First-principles data

MnPdO4, Cl replacing O (ClO) (next to 2 Mn and 1 Pd) in a sheet, site fraction 1/24 by r²SCAN+rVV10 (remark: not the ground state) → total magnetic moment per cell 17 μB, maximum local spin moment 2.697 μB
ZrFe10Si2 (C2/m, No. 12) by r²SCAN → electronic DOS in a window of about ±0.4 eV centered on the Fermi energy 0.535 states/eV per atom, spin polarization around the Fermi energy -17.86 %, maximum local spin moment 2.844 μB
MgZr2In (I4/mmm, No. 139) by r²SCAN+SOC → electronic DOS in a window of about ±0.4 eV centered on the Fermi energy 0.845 states/eV per atom
Sr3Ta2O8 (R-3m, No. 166) by r²SCAN (remark: doubtful: two programs disagree under PBEsol) → extinction coefficient k at 193 nm 0.642
Mg2WRh3 (P4/mmm), Ru substituting for Rh (next to 8 Mg and 4 Rh), 1 in 12 by r²SCAN → substitution energy 1.51 eV
Al (I4/mmm), Mg substituting for Al, 1 in 36 by HSE06 → electronic DOS in a window of about ±0.4 eV centered on the Fermi energy 0.332 states/eV per atom
At2BrCl5 (Cm, No. 8) by r²SCAN+D3(BJ) (remark: doubtful: it relaxed to a cell whose proportions differ from the given one's by over 8%) → ε∞ (isotropic average) 4.502, n_avg (long-wavelength limit, mean over directions) 2.122
SrAu4Sb (F-43m), neutral Sb vacancy, 24-atom cell by HSE06 → electronic DOS in a window of about ±0.4 eV centered on the Fermi energy 0.271 states/eV per atom
(10-11)-oriented SrAs2O6 surface (P63/mcm, No. 193), 3.9 Å thick layer by HSE06 → EA 3.56 eV
(110)-oriented Ti2TaMo3 surface (P4mm, No. 99), 8.9 Å thick layer by HSE06 → calculated bandgap 0.00 eV
Sc4Ni3PtPd4Zn2Cd2 (Fmm2) by MACE-MPA-0 (machine-learned potential) → V/N 16.2 Å3/atom
α-B (R-3m), (10-11) surface, 8.0 Å film by SOGGA → work function 4.75 eV [experiment: B (phase not stated): work function 4.5 eV (photoelectric)]
Nb5Pd4As4 (I4/m, No. 87) by PBEsol → heat of formation -0.57 eV per atom
MgFe2 (Fd-3m, No. 227), Cu replacing Mg (CuMg), site fraction 1/8 by HSE06 → electronic DOS in a window of about ±0.4 eV centered on the Fermi energy 0.446 states/eV per atom, spin polarization around the Fermi energy -43.55 %, total magnetic moment per cell 41.35 μB, maximum local spin moment 2.854 μB
Sb2S2Te (R-3m, No. 166) by r²SCAN+D3(BJ) → heat of formation -0.18 eV per atom
M-YTaO4 (C2/c, No. 15) by HSE06 → V/N 12.2 Å3/atom [experiment: YTaO4 (P2/c): volume 12.25 Å³/atom (diffraction)]